{"compound": "DyPd7Au4", "space_group": "P4/mmm", "system": "face: (1 1 3)", "method": "RPBE", "remark": "on (113)", "potential of zero charge (RPBE) [V]": -0.34, "electrochemical double layer capacitance per unit area at the RPBE level [μF/cm²]": 14.7}
{"compound": "Cu3PSe4", "space_group": "Pmn21", "experiment": "band gap = 1.4 eV (powder, 295 K, diffuse reflectance)", "method": "HSE06", "calculated band-gap energy [eV]": 1.07}
{"compound": "tetragonal Y5BTe4", "space_group": "I4/m", "method": "r2SCAN+rVV10", "ρ [g cm⁻³]": 5.88, "energy relative to the most stable decomposition products [meV per atom]": 37, "cohesive energy [eV per atom]": 5.18, "N(E_F) [per eV per atom]": 0.39}
{"compound": "LaMgGa", "space_group": "P-62m", "system": "interstitial H", "method": "r2SCAN", "E_bind (single H interstitial) [eV]": 0.37, "partial atomic volume of a single added H atom [Å^3]": 2.1, "net cell magnetic moment change ΔM for one added H atom [Bohr magnetons]": 0.00}
{"compound": "rhombohedral RbHoTe2", "space_group": "R-3m", "method": "r2SCAN+rVV10", "V/N [Å³/atom]": 36.5}
{"compound": "Pd2Ag2Zn", "space_group": "I4/mmm", "method": "r2SCAN", "V/N [Å³/atom]": 15.5}
{"compound": "thortveitite-type Cd2As2O7", "space_group": "C2/m", "experiment": "volume = 13.55 Å³/atom (293 K, diffraction)", "method": "r2SCAN", "V/N [Å³/atom]": 13.8}
{"compound": "TaB", "space_group": "Cmcm", "system": "(010) surface", "method": "r2SCAN", "remark": "on (010), next to Ta", "r2SCAN E_act for surface dissociation of CH4 (gas-phase initial state) [eV]": 0.097, "activation barrier E_a for CH4(ads) dissociation calculated with the r2SCAN functional [eV]": 0.20, "CH4 dissociation TS energy (r2SCAN) [eV]": 0.10, "CH4 dissociated-state energy with the fragments next to each other (r2SCAN meta-GGA) [eV]": -1.56}
{"compound": "CsCl-type RuAl", "experiment": "bulk modulus = 208 GPa", "method": "r2SCAN", "B_0 [GPa]": 222}
{"compound": "rhombohedral Ca2PF", "space_group": "R-3m", "method": "HSE06", "calculated band-gap energy [eV]": 1.98}
{"compound": "trigonal FeAlTeO6", "space_group": "P-31c", "method": "HSE06", "calculated band-gap energy [eV]": 3.51}
{"compound": "tetragonal RhCd7Zn8Sn16Sb32", "space_group": "P-4", "method": "r2SCAN+rVV10", "formation enthalpy [eV per atom]": -0.05}
{"compound": "Zr2TlN MAX phase(20-21) surface", "method": "r2SCAN", "γ_surf [J/m^2]": 1.48}
{"compound": "Sc5Pd3", "space_group": "P4/mmm", "method": "r2SCAN", "B_0 [GPa]": 92}
{"compound": "orthorhombic BaNiF4", "space_group": "Cmc2_1", "method": "HSE06", "formation enthalpy [eV per atom]": -3.27}
{"compound": "orthorhombic BaLaCuTe3(0 1 0) surface", "space_group": "Pnma", "method": "the study of adsorption in HSE06 (starting from r2SCAN+rVV10's structures)", "energy of sulfur adsorption with the Heyd–Scuseria–Ernzerhof (HSE06) functional [eV]": -0.36}